Cu3AgNi2 in Pm by LDA -> mean density of states in a window of roughly ±0.2 eV centred on EF 0.593 states/eV per atom
MoO3-II by r²SCANh -> calculated energy band gap 2.90 eV; vs lab value: MoO3 (orthorhombic layered, Pnma): band gap = 3.0 eV
SnMg2O4 in Pbam by PBEsol -> calculated energy band gap 2.89 eV
SiGe in P63/mmc by PBE -> mean density of states in a window of roughly ±0.2 eV centred on EF 0.368 states/eV per atom, mean carrier speed at the Fermi energy 11.34 10⁵ m/s, G_VRH 25.38 GPa, E_Hill 68.13 GPa, energy difference ΔE with respect to the Imm2 phase 319.9 meV atom⁻¹
Hg3Pb2SiCl18, sheet by r²SCAN -> formation energy per atom -0.84 eV per atom
ThZn2 in P6/mmm by r²SCAN+rVV10 -> average volume per atom 21.1 Å^3/atom; vs lab value: volume = 21.71 Å³/atom (diffraction)
NbTaAl2O8 in Cm, (010)-plane biaxial strain: +2%, cell clamped out of plane by PBE -> calculated smallest direct gap 3.769 eV
NiCoHfSi2 in I-4m2, (001)-plane biaxial strain: -2.4%, cell clamped out of plane by r²SCAN -> mean density of states in a window of roughly ±0.2 eV centred on EF 0.636 states/eV per atom, strain energy per atom 21.67 meV atom⁻¹, average of the two in-plane principal stresses (tension taken as positive) -11.60 GPa
Rb4Pd3Ni3S8 in C2, +2% biaxial strain in the (001) plane, other dimensions held by PBEsol -> calculated energy band gap 0.80 eV
AlCuAsCl in R3m, under biaxial strain of -1.2% in the (0001) plane by PBEsol+U -> average volume per atom 20.9 Å^3/atom
CoTe2 in P63/mmc by LDA -> mean density of states in a window of roughly ±0.2 eV centred on EF 0.710 states/eV per atom, energy difference ΔE with respect to the Pnnm phase 161.7 meV atom⁻¹
PbB2GeO6 in R-3 by MACE-MPA-0 (machine-learned potential) -> bulk elastic modulus 120 GPa
TlAuAsCl in P3m1, pressurized to 4 GPa by LDA (remark: doubtful) -> mean carrier speed at the Fermi energy 2.827 10⁵ m/s
TiHfCaBaO6 in I-4, pressurized to 7.5 GPa by LDA -> average volume per atom 11.9 Å^3/atom
SnAuCe in P63mc, +2% [0001] uniaxial strain by RPBE -> mean density of states in a window of roughly ±0.2 eV centred on EF 2.465 states/eV per atom, spin polarisation in the vicinity of the Fermi level 95.70 %, largest single-site spin moment (m_max) 0.789 Bohr magnetons
SnGe6C in P3m1 by GFN1-xTB (tight binding) -> average volume per atom 22.4 Å^3/atom
GaAl2BN4 in P3m1 by PET-MAD-S 1.6 (machine-learned potential) -> formation energy per atom -1.07 eV per atom
Ti2LaKO6 in Fm-3m by LDA (VWN) -> calculated energy band gap 1.70 eV
Al5CuCo in Cm, under biaxial strain of +1% in the (010) plane by SCAN -> calculated energy band gap 0.00 eV
MoIrO4 in Cmmm by PBE (remark: not the ground state) -> calculated energy band gap 0.00 eV
InGaSb2 in P3m1 by LDA (remark: without LO-TO splitting) -> highest phonon wavenumber at q = 0 (without LO–TO splitting) 215 cm⁻¹
FeCo2Ni in P4/mmm by MS2 -> mean density of states in a window of roughly ±0.2 eV centred on EF 0.723 states/eV per atom, mean carrier speed at the Fermi energy 3.791 10⁵ m/s, spin polarisation in the vicinity of the Fermi level -58.76 %, largest single-site spin moment (m_max) 2.725 Bohr magnetons
CsCl-type RbBr in Pm-3m by PBE -> average electron effective mass 0.33 mₑ
AlFe2B2 MAB phase, under biaxial strain of +0.8% in the (001) plane by PBE -> net magnetic moment μ 0.52 Bohr magnetons per atom; vs lab value: unstrained AlFe2B2 (Cmmm): saturation moment per atom = 0.48 μB (2 K, saturation magnetisation)